Computed values

| crystal | space group | case | functional | remark | result | measured |
|---|---|---|---|---|---|---|
| TaCrAlC | P63mc | (10-10) surface, 10.3 Å film | DFT-r2SCAN | doubtful: differences from other cells or methods may come from unequal k-meshes, smearings or other settings | largest on-site spin moment 2.750 Bohr magnetons | - |
| rhombohedral CrCl3 | - | - | rev-vdW-DF2+SOC | - | largest on-site spin moment 2.842 Bohr magnetons; maximum on-site orbital magnetic moment (absolute value) 0.021 Bohr magnetons | ordered moment 2.86 μB (single crystal, for Cr, 5.5 K, single-crystal neutron diffraction) |
| NpBr3 | P63/m, no. 176 | (0001)-oriented surface, 8.7-Å-thick slab | LDA+U | - | largest on-site spin moment 4.032 Bohr magnetons | - |
| Mg2PbMnO6 | R3, no. 146 | indium-for-magnesium substitution (In(Mg)) (site 1 of 2), on 1 of 8 sublattice sites | AM05 | - | largest on-site spin moment 2.575 Bohr magnetons | - |
| ScAgH4Cr2O10 | P-1 | neutral H interstitial, 36-atom cell | HLE17 | doubtful: differences from other cells or methods may come from unequal k-meshes, smearings or other settings | largest on-site spin moment 1.106 Bohr magnetons | - |
| VPt2SSe5 | Cm, no. 8 | two-dimensional (2D) nanosheet, 1 layer thick | HSE06+D3(BJ) | - | largest on-site spin moment 1.247 Bohr magnetons | - |
| VNbO4 | I41/a, no. 88 | (001)-oriented surface, 12.6-Å-thick slab | BEEF-vdW | - | largest on-site spin moment 1.817 Bohr magnetons | - |
| VSnS2Se2 | P-3m1 | - | HSE03 | - | largest on-site spin moment 1.356 Bohr magnetons | - |
| Y2NiF8 | C2/m, no. 12 | (001)-oriented surface, 8.6-Å-thick slab | DFT-r2SCAN | - | largest on-site spin moment 1.757 Bohr magnetons | - |
| RbLiRuF6 | P312 | (11-20) surface, 5.3 Å film | DFT-r2SCAN | doubtful: the run may have ended in a false, metastable or unconverged electronic or spin state | largest on-site spin moment 1.243 Bohr magnetons | - |
| alpha-Fe2O3 | R-3c | (11-20) surface, 4.7 Å film | DFT-HSE06 | - | largest on-site spin moment 3.837 Bohr magnetons | - |
| Sr4RuGaO8 | Cmmm, no. 65 | - | rMS-RPBEl | not the ground state | largest on-site spin moment 1.947 Bohr magnetons | - |
| Fe2P2O7 | P21/c | - | DFT-PBEsol | - | largest on-site spin moment 3.468 Bohr magnetons | - |
| GdCuO3 | R-3c, no. 167 | zinc-for-copper substitution (Zn(Cu)), on 1 of 8 sublattice sites | DFT-r2SCAN | doubtful | largest on-site spin moment 6.924 Bohr magnetons | - |
| Ca6RuO8 | I4/mmm | - | DFT-PBEsol | - | largest on-site spin moment 1.235 Bohr magnetons | - |
| MnHfAs2O8 | I-4m2, no. 119 | - | DFT-PBEsol | not the ground state | largest on-site spin moment 4.321 Bohr magnetons | - |
| LiRaFeF6 | P312, no. 149 | (11-20)-oriented surface, 10.6-Å-thick slab | HISS | - | largest on-site spin moment 4.312 Bohr magnetons | - |
| CuAl2-type FeGe2 | - | (100)-oriented surface, 5.8-Å-thick slab | DFT-r2SCAN | - | largest on-site spin moment 2.426 Bohr magnetons | - |
| alpha-V2O5 | Pmmn, no. 59 | arsenic-for-oxygen substitution (As(O)) (1-fold site), on 1 of 20 sublattice sites | DFT-r2SCAN | doubtful | largest on-site spin moment 0.964 Bohr magnetons | - |
| Cs4RhO4 | I4/m, no. 87 | (100)-oriented surface, 8.6-Å-thick slab | DFT-r2SCAN | not the ground state | largest on-site spin moment 1.444 Bohr magnetons | - |
| α-EuB3O6 | - | - | HSE03 | - | largest on-site spin moment 5.964 Bohr magnetons | - |
| BaVAs2O8 | C2/m, no. 12 | (100)-oriented surface, 4.1-Å-thick slab | r2SCAN+SOC | - | largest on-site spin moment 0.325 Bohr magnetons; maximum on-site orbital magnetic moment (absolute value) 0.004 Bohr magnetons | - |
| KFeAgF6 | C2 | neutral F vacancy (site 3 of 3), 27-atom cell | DFT-HSE06 | - | largest on-site spin moment 4.208 Bohr magnetons | - |
| EuGa4 | I4/mmm | (100) surface, 6.5 Å film | DFT-r2SCAN | - | largest on-site spin moment 6.940 Bohr magnetons | - |